| formula | space group | case | functional | remark | result | experiment |
|---|---|---|---|---|---|---|
| tetragonal Sn4MoNb | I4/mcm | - | PBEsol | - | formation energy -0.06 eV atom⁻¹ | - |
| Ir3Ni5Si8 | Cm | neutral Ir vacancy (6-fold site), 32-atom cell | r2SCAN+rVV10 | - | near-Fermi-level density of states (DOS, window half-width ≈ 0.4 eV) 0.230 states/eV per atom | - |
| scheelite scandium vanadate | - | Sb_{Sc} defect, 1 in 4 | evGW0@r2SCAN | - | calculated largest E_g near the Fermi energy 3.363 eV; calculated energy gap between occupied and unoccupied states 3.363 eV | undoped ScVO4 (I41/amd): optical gap = 3.49 eV (77 K, lowest band of the luminescence excitation spectrum) |
| orthorhombic ordered In0.5Ga0.5As (010) | Amm2 | 8.2 Å film | PET-MAD-S 1.6 (machine-learned potential) | - | γ_surf 0.38 J/m² | - |
| monoclinic TiHf2GeO8 | P2 | - | PBEsol | - | calculated largest E_g near the Fermi energy 3.092 eV; calculated energy gap between occupied and unoccupied states 3.092 eV | - |
| Mo4GaGeC2 | P-6m2 | (11-20) surface, 4.6 Å film | r2SCAN | - | mean nearest-neighbor separation 2.185 angstrom; extent of the slab's atomic coordinates along the surface normal 3.359 angstrom; closest atom–atom distance 1.997 angstrom | - |
| orthorhombic LiRb2AsO4 | Cmc2_1 | N_{O} defect (site 3 of 3), 1 in 24 | r2SCAN | doubtful: the cell isn't fully relaxed | total magnetic moment per cell 1 μB; largest local spin magnetic moment μ_spin 0.638 μB | - |
| orthorhombic hafnia (100) | Pmn2_1 | 8.5 Å film | r2SCAN | - | E_vac − E_CBM 1.93 eV | HfO2 (phase not stated): electron affinity = 2.5 eV |
| rhombohedral Sc2SiSe (10-10) | R-3m | 10.9 Å film | HSE12s | - | work function Φ 3.74 eV | - |
| rhombohedral titanium(III) sulfide | R-3 | Cl_{S} defect, 1 in 18 | PET-MAD-S 1.6 (machine-learned potential) | - | substitution energy E_sub 0.10 eV | - |
| trigonal K2FrH3 (11-20) | P-3m1 | 8.3 Å film | PBEsol | - | E_vac − E_VBM 3.20 eV | - |
| triclinic Au3LaAs2 (100) | P-1 | 8.4 Å film | HSEsol | - | near-Fermi-level density of states (DOS, window half-width ≈ 0.2 eV) 0.148 states/eV per atom | - |
| tetragonal NiCo2Ti | P4/mmm | Ti_{Ni}⁰ defect, 32-atom cell | r2SCAN+rVV10 | doubtful | near-Fermi-level density of states (DOS, window half-width ≈ 0.4 eV) 0.685 states/eV per atom; spin polarization P close to the Fermi level -51.37 %; total magnetic moment per cell 13.2 μB; largest local spin magnetic moment μ_spin 1.276 μB | - |
| trigonal PtNi3O8 | P-3m1 | - | BEEF-vdW | - | cell volume per atom 11.5 Å3/atom | - |
| W2NbS5Te | - | atomically thin sheet | r2SCAN | - | near-Fermi-level density of states (DOS, window half-width ≈ 0.4 eV) 0.373 states/eV per atom | - |
| monoclinic CuY2Se | P2_1/m | - | r2SCAN | - | near-Fermi-level density of states (DOS, window half-width ≈ 0.4 eV) 0.606 states/eV per atom | - |
| triclinic Cd3Pb4S5Te2 | P1 | V_{S}⁰ defect (site 4 of 5), 28-atom cell | HSE06 | - | calculated largest E_g near the Fermi energy 1.037 eV; calculated energy gap between occupied and unoccupied states 1.037 eV | - |
| rhombohedral BiSbSeTe2 | R-3m | - | HSE06+D3(BJ) | doubtful: it includes the strain energy of another functional's geometry | formation energy -0.24 eV atom⁻¹ | - |
| V5Mo4Rh | P4/mmm | (101) surface, 11.9 Å film | PBEsol | - | γ_surf 3.26 J/m² | - |
| orthorhombic lanthanum disulfide (100) | - | 8.0 Å film | HSE06 | doubtful: the cells may differ in a second way, such as a distortion that only some of them made, so their differences needn't come from the stated change | calculated bandgap energy 2.66 eV | - |
| Cu2Si | P-62m | - | PET-MAD-S 1.6 (machine-learned potential) | - | formation energy 0.00 eV atom⁻¹ | - |
| trigonal GaMnMoC | P-3m1 | Sn_{Ga} defect, 1 in 8 | PBEsol | - | near-Fermi-level density of states (DOS, window half-width ≈ 0.4 eV) 0.522 states/eV per atom; spin polarization P close to the Fermi level -27.76 %; total magnetic moment per cell 16.71 μB; largest local spin magnetic moment μ_spin 2.051 μB | - |
| orthorhombic potassium hydrogen sulfide (100) | Cmcm | 4.6 Å film | mTASK | - | E_vac − E_VBM 4.98 eV | - |
| orthorhombic InSbTe3 | Pnma | atomically thin sheet, 1 layer | r2SCAN+D3(BJ) | - | calculated bandgap energy 0.89 eV | - |
| monoclinic SnRu5Sc6 | C2/m | La_{Sc} defect (9-fold site), 1 in 12 | MS1 | - | near-Fermi-level density of states (DOS, window half-width ≈ 0.4 eV) 0.428 states/eV per atom | - |
| monoclinic W3MnB8 | Pm | - | r2SCAN | - | Mn–neighbour distance averaged over the 10 closest atoms 2.322 angstrom; W–neighbour distance averaged over the 10 closest atoms 2.337 angstrom | - |
| Sn4HfS9Se | - | Se_{S}⁰ defect (site 3 of 9) in a sheet, 30-atom cell, from the pure elements | HSE06 | - | E_form 0.17 eV | - |
| monoclinic Sn4NiPd (010) | P2_1/c | 10.4 Å film | LDA | - | work function Φ 4.45 eV | - |
| monoclinic potassium hexabromotellurate | P2_1/c | I_{Br} defect (site 2 of 3), 1 in 24 | r2SCAN+D4 | doubtful: it includes the strain energy of another functional's geometry | substitution energy E_sub 0.41 eV | - |
| tetragonal AlMoNbTi | P4mm | Si_{Al} defect, 1 in 8 | PET-OMAD-S (machine-learned potential) | - | substitution energy E_sub -0.56 eV | - |
| monoclinic Zn4PdPt (100) | C2/m | 12.2 Å film | r2SCAN | - | near-Fermi-level density of states (DOS, window half-width ≈ 0.2 eV) 0.253 states/eV per atom | - |
| hexagonal AgLa3SiSe7 | P6_3 | As_{Se} defect (site 1 of 3), 1 in 28 | r2SCAN | - | substitution energy E_sub 2.42 eV | - |